Task: estimate the PET-OMat-S (machine-learned potential) result for Li3LaBi2 in P-3m1 (+2% biaxial strain in the (0001) plane).
Answer: mean atomic volume 25.4 A^3/atom
As measured, unstrained Li3LaBi2 (P-3m1) has a volume of 24.06 Å³/atom (200 K, diffraction).

Q: What does PBEsol give for rhombohedral Ge₃SiO₈ in R-3, rhombohedral (+0.8% [1-100] uniaxial strain)?
A: The average strain perpendicular to the loading direction is -0.188 %.

Q: What does PBEsol give for tetragonal CoNiSi₄ in P4/mmm, tetragonal (-1% (001) biaxial strain)?
A: The mean atomic volume is 12.6 A^3/atom.

Task: estimate the PET-OMat-S (machine-learned potential) result for tetragonal AgCuAl in I4mm, tetragonal.
Answer: frequency of the lowest Γ-point optical mode (negative values denote imaginary frequencies) 133.1 cm-1

Task: estimate the PBEsol result for trigonal PbVGe₂ in P3m1, trigonal (remark: doubtful).
Answer: net spin moment 0.20 μ_B/atom

Task: estimate the PBE result for a sheet of W2ReS5Se.
Answer: ⟨d_NN⟩ 2.420 angstrom, thickness between the outermost atoms 3.291 angstrom, lattice parameter a 3.264 angstrom, cell parameter along the b axis 16.58 angstrom and average distance from the Re site to its 6 nearest neighbors 2.427 angstrom

Task: estimate the B3LYP result for HfSn3S7Se in Pm (+1% uniaxial strain along [100]) (remark: doubtful: the step to a band edge, which was taken from another method's bands, may not hold here).
Answer: theoretical minimum direct band gap 1.601 eV

Q: What does PET-OMat-S (machine-learned potential) give for rhombohedral PtCu₂Co₂ in R3m, rhombohedral?
A: The formation energy from the elements is 0.10 eV atom⁻¹.

Q: What does LDA give for trigonal AuCu₃In₄ in P3m1, trigonal (remark: doubtful: it includes the strain energy of another functional's geometry)?
A: The formation energy from the elements is 0.12 eV atom⁻¹.

Task: estimate the PBEsol result for Cs2SnBr3I3 in Fmm2 (+3% shear strain between [001] and [010]).
Answer: strain-induced change in total energy 0.758 meV per atom and σ_shear 0.207 GPa

Q: What does PBEsol give for tetragonal Fe₂CoNi in P4/mmm, tetragonal (under biaxial strain of +1% in the (001) plane, other dimensions fixed)?
A: The net spin moment is 1.68 μ_B/atom.

Q: What does PBE give for tetragonal Sr₂PbSnO₆ in I4/m, tetragonal (under 6 GPa pressure) (remark: doubtful)?
A: The hole effective mass m_h* harmonically averaged over directions is 1.575 m0.

Q: What does PET-OMat-S (machine-learned potential) give for trigonal HfTa₅C₆ in P-3m1, trigonal?
A: The C44 is 217.1 GPa, the isotropic Poisson ratio (VRH) is 0.244, the polycrystalline longitudinal elastic wave velocity v_l is 6.231 km s⁻¹, the polycrystalline transverse sound velocity is 3.625 km s⁻¹ and the Θ_D (elastic) is 531.9 K.

Task: estimate the rev-vdW-DF2 result for monoclinic GaTaSe₄ in P2/m, monoclinic.
Answer: theoretical energy gap 0.00 eV

Task: estimate the PET-OMat-S (machine-learned potential) result for monoclinic PtPdGe₂ in P2₁/m, monoclinic (+3% [010] uniaxial strain).
Answer: mean atomic volume 16.9 A^3/atom

Q: What does r²SCAN give for hexagonal AgLiSO₄ in P6₃, hexagonal?
A: The hole effective mass m_h* harmonically averaged over directions is 5.391 m0.

Task: estimate the PBE result for ZnSiPBi in R3m (at 0.5 GPa) (remark: doubtful: the k-mesh, or the interpolation on it, may be too coarse).
Answer: DOS at the Fermi level 0.660 states/eV per atom and mean magnitude of the group velocity on the Fermi surface 5.208 10⁵ m/s

Q: What does PBEsol give for trigonal GaAl₂B₃N₆ in P3m1, trigonal (shear strain of +1.5% between the [11-20] and [1-100] directions) (remark: without LO-TO splitting)?
A: The highest phonon wavenumber at q = 0 (without LO–TO splitting) is 1206 cm-1.

Task: estimate the EAM (force field) result for rhombohedral PdFe in R-3m, rhombohedral (remark: without LO-TO splitting).
Answer: highest phonon wavenumber at q = 0 (without LO–TO splitting) 245 cm-1

Q: What does PBEsol give for monoclinic TaNb₃VN₅ in Cm, monoclinic?
A: The formation energy from the elements is -1.35 eV atom⁻¹.

Q: What does r2SCAN+D3(BJ) give for monoclinic TaWSSe₃ in Pm, monoclinic (+3% uniaxial deformation along [100], cell otherwise fixed)?
A: The electronic DOS in a window of about ±0.4 eV centered on the Fermi energy is 0.296 states/eV per atom, the strain-induced change in total energy is 10.66 meV per atom and the longitudinal stress in uniaxial tension (+) or compression (−) is 5.489 GPa.

Q: What does MACE-MPA-0 (machine-learned potential) give for La3Ti2RuO9 in P4/mmm?
A: The mean atomic volume is 12.5 A^3/atom.

Task: estimate the r²SCAN result for MnCoNiF6 in P42nm.
Answer: net spin moment 0.00 μ_B/atom

Task: estimate the PBE result for trigonal PdAu₃Ag in P3m1, trigonal (constrained to the PdAu₃In lattice).
Answer: electronic DOS in a window of about ±0.2 eV centered on the Fermi energy 0.340 states/eV per atom